DFT results

## Hf1 O3 Sr1 (R3̄, no. 148)
DD-RSH-CAM results
calculated bandgap energy: 7.8 eV
observed: Hf1 O3 Sr1 (cubic perovskite, Pm-3m): band gap 6.1 eV

## La2 O3 (R3̄c, no. 167)
DSH results
calculated bandgap energy: 6.2 eV
observed: La2 O3 (P-3m1): band gap 6.0 eV (approximate)

## Zn2SbBr (I-42d)
PBEsol+U results
calculated bandgap energy: 1.0 eV

## Au1 Ba1 La1 O4 (I4mm, no. 107)
r2SCAN results
calculated bandgap energy: 0.0 eV

## Pb4 S3 Se1 Sn1 Te1 (Imm2, no. 44)
revPBE0 results
calculated bandgap energy: 1.4 eV

## Rb1 Sc1 Te2 (R3̄m, no. 166), uniaxial strain ε = +1% along [11̄00]
PBEsol results
calculated bandgap energy: 0.7 eV

## Mo2 Nb1 Ta1 W8 (Cm, no. 8)
LDA results
calculated bandgap energy: 0.0 eV

## TiV2SnS8 (P2/m)
HSE06+D3(BJ) results
calculated bandgap energy: 0.0 eV

## Au1 Cu1 Zn4 (P4/mmm, no. 123)
HSE06 results
calculated bandgap energy: 0.0 eV

## Ge1 Ti1 (P2₁3, no. 198), in the CrGe lattice
HSE06 results
calculated bandgap energy: 0.0 eV

## Cs4Au2HCl (P2/m)
HSE06 results
calculated bandgap energy: 2.9 eV

## CdGaSn2 (P4/mmm)
LDA results
calculated bandgap energy: 0.0 eV

## H2 Pd1 Sr1 (R3̄m, no. 166)
HSE06 results
calculated bandgap energy: 1.4 eV

## B1 Mg3 N3 (P4/mmm, no. 123)
DD-r²SCANH results
calculated bandgap energy: 1.9 eV

## LiCuGa2Se2S2 (C2), +1.2% biaxial strain in the (010) plane
HSE06 results
calculated bandgap energy: 2.5 eV

## Sc2Se3 (Immm), +1% uniaxial strain along [010], other dimensions held
PBEsol results
calculated bandgap energy: 0.4 eV
observed: unstrained Sc2Se3 (Fddd): band gap 2.13 eV

## antifluorite Mg₂Si, (001) plane strained biaxially by +1%
AK13 results
calculated bandgap energy: 1.1 eV
observed: unstrained Mg2Si (Fm-3m): band gap 0.77 eV (extrapolated to 0 K)

## Al1 Cr1 Mn1 (P4/nmm, no. 129)
PBEsol results
calculated bandgap energy: 0.0 eV

## Cd1 Mg1 S3 Zn1 (P3m1, no. 156), biaxially strained by -3.6% in the (0001) plane, cell otherwise fixed
HSE06 results
calculated bandgap energy: 2.8 eV

## SrCuSF (P4/nmm)
HSE06 results
calculated bandgap energy: 2.8 eV
observed: band gap 3.1 eV

## K1 O2 Tl1 (P6₃/mmc, no. 194), in the KInO₂ lattice
PBEsol results
calculated bandgap energy: 1.3 eV

## Ba3 Cl8 Sr1 (Pm3̄m, no. 221)
r²SCAN50 results
calculated bandgap energy: 9.2 eV

## Ba1 Si3 Zn4 (P4/mmm, no. 123)
LDA (VWN) results
calculated bandgap energy: 0.0 eV

## I3 In2 Na1 (Immm, no. 71), (010) plane strained biaxially by -3%
PBE0+SOC results
calculated bandgap energy: 2.5 eV

## O3 Si1 Zn1 (R3c, no. 161)
DD-RSH-CAM+SOC results
calculated bandgap energy: 7.7 eV

## NaIrTe2 (P63/mmc)
HSE06 results
calculated bandgap energy: 1.1 eV

## As1 Nb1 Zr1 (I4/mmm, no. 139), biaxially strained by +1.6% in the (001) plane, cell otherwise fixed
TM results
calculated bandgap energy: 0.0 eV

## cubic spinel Zn2GeO4 (Fd-3m)
PBEsol results
calculated bandgap energy: 1.4 eV
observed: Zn2GeO4 (willemite, R-3): band gap 4.6 eV

## 3R-NbSe₂ (R3m, no. 160), (0001) plane strained biaxially by +1%
BEEF-vdW results
calculated bandgap energy: 0.0 eV
observed: unstrained NbSe2 (trigonal prismatic polymorph): band gap 0 eV (a metal, no gap)

## Al1 As1 N3 Sb3 (Pm, no. 6)
HISS+SOC results
calculated bandgap energy: 0.0 eV

## Al1 I4 Na1 (I4̄, no. 82)
DD-RSH-CAM results
calculated bandgap energy: 6.4 eV

## Mg1 O2 Zn1 (P6̄m2, no. 187), biaxially strained by +3% in the (101̄0) plane, cell otherwise fixed
DD-RSH-CAM results
calculated bandgap energy: 4.3 eV
observed: Mg0.5Zn0.5O (alloy): band gap 4.5 eV (film, metastable solid solution)